DFT results

Q: What does r2SCAN+D3(BJ) give for the (110) facet of fluorite cadmium fluoride in No. 225 (15.2 Å thick layer)?
A: The ionization energy is 7.64 eV.
Measurements on CdF2 (Fm-3m) find an ionisation energy of 11.7 eV (photoemission threshold, Ar-sputtered and annealed surface, UPS).

Task: estimate the r2SCAN+rVV10 result for Al incorporated on the Co sublattice (4-fold site) in spinel tricobalt tetrasulfide (x_Al = 8.33%).
Answer: mean density of states in a window of roughly ±0.4 eV centred on E_F 0.562 states/eV per atom

Q: What does PBE+D3(BJ) give for a sheet of SnSSe in P3m1 (2 layers)?
A: The cleavage energy is 0.37 J m-2.

Q: What does DFT (PBEsol) give for the (11-20) facet of CoCu in No. 166 (6.2 Å thick layer)?
A: The total magnetic moment per atom is 0.85 μB/atom.

Q: What does DFT (PBEsol) give for the (11-20) surface of Pb5Se4Te in R-3m (8.7 Å film)?
A: The electron affinity χ is 3.82 eV.

Task: estimate the PBE+D3(BJ) result for a sheet of CuSnO2 in P4mm (2 layers).
Answer: cleavage energy 0.43 J m-2

Q: What does DFT (PBEsol) give for the (11-20) facet of Li2HfF6 (lithium hexafluorohafnate) in No. 162 (10.1 Å thick layer)?
A: The electron affinity χ is 2.88 eV.

Task: estimate the DFT (PBEsol) result for SrAuSi3 in No. 107.
Answer: formation energy from the elements -0.45 eV atom⁻¹

Task: estimate the PW91 result for the (100) facet of tetragonal tin monophosphide (5.8 Å thick layer).
Answer: electron work function 4.68 eV

Task: estimate the DFT (r2SCAN) result for Sn3Ge3C2 in No. 160 (remark: doubtful: it includes the strain energy of another functional's geometry).
Answer: formation energy from the elements 0.69 eV atom⁻¹

Task: estimate the DFT (PBE) result for the (0001) surface of Mg3Sn in P63/mmc (12.8 Å film) (remark: doubtful: it includes the strain energy of another functional's geometry).
Answer: surface energy per unit area 0.47 J m-2

Q: What does DFT (PBE) give for S substituting for N (site 2 of 2) in beta-Si3N4 in P63/m (1 in 16)?
A: The calculated largest energy gap near the Fermi level is 3.248 eV and the calculated energy separation between the highest filled and lowest empty states is 0.000 eV.
Experimentally, undoped Si3N4 (amorphous) has a band gap of 5.0 eV (stoichiometric).

Task: estimate the DFT (r2SCAN) result for Mo incorporated on the W sublattice in Ti3WCN in No. 44 (x_Mo = 20%).
Answer: mean density of states in a window of roughly ±0.4 eV centred on E_F 0.467 states/eV per atom

Q: What does PBEsol+D3 give for a neutral Ga antisite on the N site (next to 1 Al and 3 Ga) in GaAl2N3 in No. 36 (24-atom cell, μ_i = μ_i(pure element)) (remark: doubtful: it includes the strain energy of another functional's geometry)?
A: The formation energy is 8.79 eV.

Q: What does PET-OMAD-S (machine-learned potential) give for ScTaB2 in No. 31?
A: The Hill shear modulus is 146.4 GPa and the E_Hill is 346.2 GPa.

Task: estimate the PW91 result for the (11-20) surface of NaBiSeTe in R3m (8.7 Å film).
Answer: calculated direct band gap 1.452 eV

Q: What does PET-OMat-S (machine-learned potential) give for Mn incorporated on the Ru sublattice in RuNiSi4 in No. 123 (1 in every 4 substituted)?
A: The substitution energy is 0.67 eV.

Q: What does PET-OMat-S (machine-learned potential) give for the (001) surface of MgCuAl2 in Cmcm (7.0 Å film)?
A: The surface energy per unit area is 1.36 J m-2.

Task: estimate the DFT (PBE) result for Al5P4As in No. 160.
Answer: lowest optical-branch frequency at the BZ center (negative for an imaginary mode) 62.91 cm^-1

Task: estimate the DFT (PBE) result for the (100) facet of monoclinic aluminum niobate in No. 12 (5.8 Å thick layer).
Answer: average nearest-neighbour interatomic distance 1.854 Å, geometric slab thickness excluding atomic radii 4.078 Å and shortest interatomic contact 1.817 Å

Task: estimate the MACE-MPA-0 (machine-learned potential) result for La2NiS4 in I4/mmm.
Answer: Hill shear modulus 22.56 GPa, E_Hill 61.69 GPa, c11 113.8 GPa, c12 72.41 GPa, c13 44.01 GPa and c33 147.8 GPa

Task: estimate the rev-vdW-DF2 result for FeSe (iron selenide) in No. 129 (remark: doubtful).
Answer: average volume per atom 18.2 A^3/atom
As measured, it has a volume of 19.66 Å³/atom (295 K, diffraction).

Q: What does PET-OMAD-S (machine-learned potential) give for GeSi9 in No. 160?
A: The B_0 is 86 GPa.

Q: What does DFT (PBEsol) give for the (10-10) facet of Ti4Al2CN in No. 164 (7.9 Å thick layer)?
A: The calculated band gap is 0.00 eV.

Q: What does PBE+rVV10L give for HfSiTe in P4/nmm?
A: The mean density of states in a window of roughly ±0.4 eV centred on E_F is 0.230 states/eV per atom.

Task: estimate the DFT (PBEsol) result for the (11-20) surface of TlAlPAs in P3m1 (10.3 Å film).
Answer: calculated band gap 0.63 eV

Q: What does DFT (PBEsol) give for PdNiSi2 in Pmmn?
A: The calculated band gap is 0.00 eV.

Task: estimate the DFT (PBEsol) result for the (010) facet of In5P2AsSb2 in No. 8 (8.7 Å thick layer).
Answer: surface energy per unit area 0.51 J m-2

Task: estimate the r2SCAN+D4 result for a neutral missing Mg atom in MgZnO2 in No. 166 (-1.5% biaxial strain in the (0001) plane (cubic {111}), 28-atom supercell).
Answer: net magnetic moment of the simulation cell (spin only) 2 μ_B and max. atomic spin moment m_s 0.182 μ_B

Task: estimate the DFT (PBE) result for the (11-20) facet of Ga3AsSb2 in No. 156 (4.2 Å thick layer).
Answer: electron affinity χ 3.79 eV

Q: What does DFT (r2SCAN) give for a neutral missing Ti atom (next to 1 C and 2 N) in Ti4CN in No. 65 (24-atom cell, μ_i = μ_i(pure element)) (remark: doubtful: it includes the strain energy of another functional's geometry)?
A: The formation energy is 4.10 eV.

Task: estimate the DFT (PBE) result for the (11-20) surface of Ga2CO in P3m1 (5.0 Å film) (remark: doubtful).
Answer: mean density of states in a window of roughly ±0.2 eV centred on E_F 0.171 states/eV per atom